Task: estimate the AM05 result for LaScInN3 (space group Imm2) (remark: doubtful: it includes the strain energy of another functional's geometry).
Answer: formation energy -0.91 eV/atom

Q: What does PET-OMat-S (machine-learned potential) give for orthorhombic TiPtSi (space group Pnma)?
A: The volume is 15.0 Å³/atom.

Q: What does HSE06@PBE give for hexagonal SnZnS2 (space group P-6m2) (P = 1 GPa)?
A: The calculated smallest direct gap is 1.179 eV.

Q: What does r²SCAN give for hexagonal niobium nitride (NbN) (space group P6_3mc)?
A: The density of states within about 0.2 eV of the Fermi level is 0.261 states/eV per atom and the mean Fermi velocity is 3.340 10⁵ m/s.

Q: What does LDA give for rhombohedral C3Si2 (space group R3m) (biaxially strained by -2% in the (11-20) plane)?
A: The energy relative to the unstrained cell is 14.51 meV/atom and the mean in-plane stress, positive in tension is -12.73 GPa.

Q: What does MACE-MPA-0 (machine-learned potential) give for tetragonal HfNbO4 (space group P-4m2) (remark: without LO-TO splitting)?
A: The highest zone-center phonon is 603 cm-1.

Task: estimate the GGA-PBEsol result for tetragonal RhPd (space group P4/mmm) (-2.4% [110] uniaxial strain).
Answer: volume 13.9 Å³/atom

Q: What does GGA-PBEsol give for orthorhombic MoPt2Si3 (space group Pmc2_1) (biaxially strained by +2% in the (001) plane)?
A: The longest distance from Mo to its first shell of neighbours is 2.964 Å and the strain normal to the (001) plane is -1.218 %.

Q: What does AM05 give for marcasite-type iron diselenide (space group Pnnm) (remark: doubtful)?
A: The volume is 15.8 Å³/atom.
As measured, FeSe2 (Pnnm) has a volume of 16.58 Å³/atom (diffraction).

Q: What does rVV10 give for CuSbS2 (space group R3m)?
A: The density of states within about 0.2 eV of the Fermi level is 0.562 states/eV per atom and the mean Fermi velocity is 4.553 10⁵ m/s.

Task: estimate the GGA-PBEsol result for trigonal Ga2AlN3 (space group P3m1) (P = 4 GPa).
Answer: volume 10.8 Å³/atom

Task: estimate the PET-MAD-S 1.6 (machine-learned potential) result for rhombohedral InAl2BSb4 (space group R3m).
Answer: formation energy 0.06 eV/atom

Q: What does GGA-PBEsol give for trigonal ordered Cd0.5Hg0.5Te0.875Se0.125 (space group P3m1)?
A: The lattice constant a is 9.126 Å, the lattice constant c is 7.476 Å, the density is 6.850 g/cm³, the mean distance to the nearest neighbour is 2.765 Å, the shortest distance from Se to its first shell of neighbours is 2.673 Å and the longest distance from Se to its first shell of neighbours is 2.686 Å.

Task: estimate the LDA result for orthorhombic Ga3PAsBi (space group Imm2).
Answer: formation energy -0.18 eV/atom

Q: What does GGA-PBEsol give for orthorhombic manganese(II) sulfide (MnS) (space group Cmc2_1)?
A: The volume is 19.3 Å³/atom.
Measurements on MnS (F-43m) find a volume of 21.95 Å³/atom (diffraction).

Task: estimate the LDA result for tetragonal ZrTa2 (space group I4/mmm) (under uniaxial strain of +3% in the [001] direction, other dimensions fixed).
Answer: density of states within about 0.2 eV of the Fermi level 1.284 states/eV per atom, energy relative to the unstrained cell 10.30 meV/atom and uniaxial stress, positive in tension 6.272 GPa

Q: What does r2SCAN+D3(BJ) give for HfCl4 (space group P2/c)?
A: The electron effective mass is 2.62 m_e.

Q: What does GGA-PBE give for PbSiGe2 (space group Pmm2) (+3% uniaxial strain along [100]) (remark: doubtful)?
A: The density of states within about 0.2 eV of the Fermi level is 0.103 states/eV per atom.

Task: estimate the PBE+D3(BJ) result for monoclinic CuAsBr4 (space group C2/m) (P = 1.5 GPa) (remark: without LO-TO splitting).
Answer: highest zone-center phonon 227 cm-1

Q: What does LDA give for trigonal AuInSSe (space group P3m1)?
A: The mean Fermi velocity is 3.919 10⁵ m/s.

Task: estimate the GGA-PBE result for Zr2TiNbC2Si2 (space group Pmm2) (+1.6% biaxial strain in the (010) plane).
Answer: density of states within about 0.2 eV of the Fermi level 0.562 states/eV per atom

Task: estimate the RPBE+U result for hexagonal zinc selenide.
Answer: volume 23.8 Å³/atom
In the lab, it shows a volume of 22.39 Å³/atom (diffraction).

Q: What does LDA (VWN) give for β-gallium(II) sulfide (space group P6_3/mmc) (-1.5% [1-100] uniaxial strain)?
A: The calculated band gap is 1.35 eV.
In experiments on unstrained GaS (P63/mmc), the band gap is 2.5 eV.

Q: What does GGA-PBEsol give for HfZrVSe6 (space group P3m1)?
A: The formation energy is -0.81 eV/atom.

Task: estimate the RPBE result for trigonal ordered In0.25Ga0.75N (space group P3m1).
Answer: electron effective mass 0.11 m_e

Task: estimate the SCAN result for hexagonal FeNbS2Te2 (space group P-6m2) (remark: doubtful: it includes the strain energy of another functional's geometry).
Answer: formation energy -0.30 eV/atom

Q: What does r²SCAN give for HgO (space group F-43m) (remark: without LO-TO splitting)?
A: The highest zone-center phonon is 189 cm-1.

Q: What does PBE+D3(BJ) give for theta-CuGa2 (biaxially strained by +4.5% in the (001) plane) (remark: without LO-TO splitting)?
A: The highest zone-center phonon is 242 cm-1.

Task: estimate the rev-vdW-DF2 result for hexagonal ordered WS1.5Se0.5 (space group P-6m2) (at the lattice parameters of Zr2S3Se).
Answer: density of states within about 0.4 eV of the Fermi level 0.171 states/eV per atom

Task: estimate the PET-OMAD-S (machine-learned potential) result for rhombohedral ordered ScAl0.5Ga0.5O3 (space group R3) (biaxially strained by +1.2% in the (0001) plane).
Answer: energy relative to the unstrained cell 3.883 meV/atom and mean in-plane stress, positive in tension 4.952 GPa

Q: What does AM05 give for pyrite cobalt disulfide?
A: The magnetic moment is 0.33 μB/atom.
As measured, it has a saturation moment per atom of 0.3 μB (pyrite).

Task: estimate the PET-OMat-S (machine-learned potential) result for Hf2CSi (space group Pmmn) (at 6 GPa).
Answer: volume 15.2 Å³/atom